Computed values

Q: What does DFT-r2SCAN give for tetragonal GeNbO4 in I4_1md?
A: The bulk elastic modulus is 235 GPa.

Q: What does DFT-r2SCAN give for hexagonal ScCrCAs in P6_3mc?
A: The bulk elastic modulus is 131 GPa.

Q: What does DFT-r2SCAN give for Ni5PdO8 in Pmmm?
A: The bulk elastic modulus is 155 GPa.

Q: What does DFT-r2SCAN give for rhombohedral strontium silver osmium oxide (Sr3AgOsO6) in R-3c?
A: The bulk elastic modulus is 108 GPa.

Task: estimate the DFT-r2SCAN result for orthorhombic BaAu2GeS4 in C222_1.
Answer: bulk elastic modulus 34 GPa

Task: estimate the DFT-r2SCAN result for cubic Co-Ni-Al compound CoNi3Al4 in Im-3m.
Answer: bulk elastic modulus 174 GPa

Q: What does r²SCAN+rVV10 give for Cs2Rb2HgS2 in R-3m?
A: The bulk elastic modulus is 19 GPa.

Task: estimate the DFT-r2SCAN result for LiScO2 in Pnma.
Answer: bulk elastic modulus 123 GPa

Task: estimate the DFT-r2SCAN result for tetragonal CsClO4 in I4_1/amd.
Answer: bulk elastic modulus 19 GPa
When CsClO4 (Pnma) is measured, the bulk modulus is 15 GPa.

Task: estimate the r²SCAN+rVV10 result for orthorhombic rubidium antimonide (RbSb) in P2_12_12_1.
Answer: bulk elastic modulus 15 GPa

Task: estimate the r²SCAN+U+rVV10 result for delafossite CuGaO2 in R-3m.
Answer: bulk elastic modulus 176 GPa
In experiments on it, the bulk modulus is 202 GPa (delafossite, powder).

Q: What does r²SCAN+rVV10 give for NiSO3·5H2O in P1?
A: The bulk elastic modulus is 43 GPa.

Q: What does DFT-r2SCAN give for monoclinic copper titanium tantalum oxide (CuTiTaO5) in C2/m?
A: The bulk elastic modulus is 106 GPa.

Q: What does DFT-r2SCAN give for trigonal Ni-Pd compound NiPd4 in P-3m1?
A: The bulk elastic modulus is 181 GPa.

Q: What does DFT-r2SCAN give for hexagonal Cr-Ru compound CrRu3 in P6_3/mmc?
A: The bulk elastic modulus is 243 GPa.

Q: What does DFT-r2SCAN give for cubic Fe3GeH in Pm-3m?
A: The bulk elastic modulus is 152 GPa.

Task: estimate the r²SCAN+U result for monoclinic Ba2SrY2Cu2PtO10 in C2/m.
Answer: bulk elastic modulus 116 GPa

Q: What does DFT-r2SCAN give for BaC2 in Cmcm?
A: The bulk elastic modulus is 75 GPa.

Q: What does r²SCAN+D4 give for Sb2Se2S in R-3m?
A: The bulk elastic modulus is 33 GPa.

Task: estimate the DFT-r2SCAN result for Co2SiB in P21.
Answer: bulk elastic modulus 246 GPa

Q: What does DFT-r2SCAN give for cubic Mg-Hf-Cu compound MgHfCu4 in F-43m?
A: The bulk elastic modulus is 133 GPa.

Q: What does DFT-r2SCAN give for monoclinic chromium cobalt nickel hydride (Cr3Co6NiH10) in C2/m?
A: The bulk elastic modulus is 142 GPa.

Q: What does r²SCAN+rVV10 give for orthorhombic rubidium palladium chromium telluride (Rb2PdCr2Te4) in Fddd?
A: The bulk elastic modulus is 19 GPa.

Task: estimate the r²SCAN+U result for tetragonal cesium nickel oxide (CsNiO2) in I-42d.
Answer: bulk elastic modulus 69 GPa

Q: What does r²SCAN+rVV10 give for hexagonal AsF5 in P6_3/mmc?
A: The bulk elastic modulus is 16 GPa.

Q: What does DFT-r2SCAN give for B2 PdCu in Pm-3m?
A: The bulk elastic modulus is 174 GPa.

Task: estimate the r²SCAN+U result for monoclinic Li9MnFe6(PO4)8 in Pm.
Answer: bulk elastic modulus 93 GPa

Q: What does r²SCAN+U+rVV10 give for monoclinic Co5TeO7 in P2_1?
A: The bulk elastic modulus is 95 GPa.

Task: estimate the DFT-r2SCAN result for hexagonal tantalum iron germanide (Ta2Fe3Ge) in P6_3/mmc.
Answer: bulk elastic modulus 192 GPa

Task: estimate the DFT-r2SCAN result for rhombohedral thorium titanium tungsten nitride (Th2TiWN6) in R3 (without spin polarization).
Answer: bulk elastic modulus 186 GPa

Q: What does DFT-r2SCAN give for tetragonal K2SrTc2O5F2 in I4/mmm?
A: The bulk elastic modulus is 101 GPa.

Q: What does DFT-r2SCAN give for Ag3Ni2O6 in C2/m?
A: The bulk elastic modulus is 115 GPa.